Within r2SCAN, FeCuF5 [P-1] is found to have a calculated energy gap of 1.42 eV.
Mn2YBaO5 [P4/nmm] was studied in HSE06, where its HSE06 band gap equals 0.83 eV.
Within r2SCAN+rVV10, V2Ni5O12 [P-1] is found to have an atomic volume of 10.3 Å³ per atom.
chalcopyrite AgInS2 [I-42d] was studied in an optimally tuned hybrid with spin-orbit coupling, where its calculated energy gap equals 1.77 eV. Measurements on AgInS2 (I-42d) find a band gap of 1.87 eV (300 K).
Within r2SCAN, Li4Ag2F11 [Amm2] is found to have a net spin moment of 0.00 μ_B/atom.
Within r2SCAN+U, Ca2Mn2ScO7 [P1] (remark: the magnetic order is undecided) is found to have a maximum local magnetic moment of 3.32 Bohr magnetons, a saturation magnetization of 0.62 T and an energy of the lowest non-ferromagnetic order relative to the ferromagnetic state of 1 meV per magnetic atom.
Within r2SCAN+U, Fe2O3 (ferric oxide) [C2/m] is found to have an atomic volume of 11.0 Å³ per atom. When Fe2O3 (R-3c) is measured, the volume is 10.09 Å³/atom (diffraction).
Within PBE, ErBi2O4Cl [P4/mmm] is found to have an atomic volume of 17.1 Å³ per atom. As measured, it has a volume of 16.37 Å³/atom (diffraction).
CrNiRbF6 [F-43m] was studied in PBE, where its net spin moment equals 0.56 μ_B/atom.
Within r2SCAN+U, NiBaLi2O4 [I-42m] is found to have a maximum local magnetic moment of 2.01 Bohr magnetons, a saturation magnetization of 0.46 T and an energy of the lowest non-ferromagnetic order relative to the ferromagnetic state of 13 meV per magnetic atom.
Within PBE, Cd2Ba5Sb4O2 [C2/m] is found to have an atomic volume of 30.6 Å³ per atom. As measured, Cd2Ba5Sb4O2 (C2/m) has a volume of 29.47 Å³/atom (200 K, diffraction).
Within r2SCAN, La4C [P3m1] is found to have a net spin moment of 0.00 μ_B/atom.
Within DD-r2SCANH with spin-orbit coupling, RaRb2SiS4 [I-42m] is found to have an energy by which the lowest direct gap exceeds the band gap with the DD-r2SCANH functional of 0.12 eV.
Within r2SCAN+U, IrNiSr2O6 [R-3] is found to have a net spin moment of 0.00 μ_B/atom.
Within r2SCAN, SnCoNaO4 [P21/c] is found to have a crystallographic density Dx of 6.03 g/cm³, a formation energy ΔEcp relative to the most competing phases of 42 meV/atom and a cohesive energy (E_coh) of 4.59 eV per atom.
Y2Mn2C3 [C2/m] was studied in r2SCAN, where its calculated energy gap equals 0.00 eV.
FeSnO4H [Pmc21] was studied in a test of r2SCAN+U's magnetic order (no splitting calculated), where its HSE06 mean altermagnetic band splitting equals 0.000 eV.
Within r2SCAN, Mn5F12 [P-1] is found to have a net spin moment of 0.00 μ_B/atom.
Within r2SCAN, Cd2SeS [Pmc21] is found to have a compression modulus of 56 GPa.
Within r2SCAN, Cs2KTiF6 [I4/mmm] (remark: the magnetic order is undecided) is found to have a maximum local magnetic moment of 0.70 Bohr magnetons, a saturation magnetization of 0.06 T and an energy of the lowest non-ferromagnetic order relative to the ferromagnetic state of 0.0 meV per magnetic atom.
Within r2SCAN+rVV10, HgCuSeCl [Pbam] is found to have a crystallographic density Dx of 6.73 g/cm³, a formation energy ΔEcp relative to the most competing phases of 10 meV/atom and a cohesive energy (E_coh) of 2.70 eV per atom. As measured, HgCuSeCl (orthorhombic) has a density of 6.67 g/cm³ (X-ray density from lattice parameters, X-ray diffraction).
CdCeCsSe3 [Cmcm] was studied in r2SCAN, where its crystallographic density Dx equals 5.06 g/cm³, its formation energy ΔEcp relative to the most competing phases equals -19 meV/atom and its cohesive energy (E_coh) equals 3.85 eV per atom. Experiment gives CdCeCsSe3 (Cmcm) a density of 5.233 g/cm³ (orthorhombic, 153 K, calculated from X-ray cell).
Within HSEsol, CaMgP2Se6 [P-31c] is found to have an E_form of -0.86 eV per atom.
Within HSE06, CdS2O7 [C2] is found to have a calculated direct gap Eg^dir of 6.28 eV.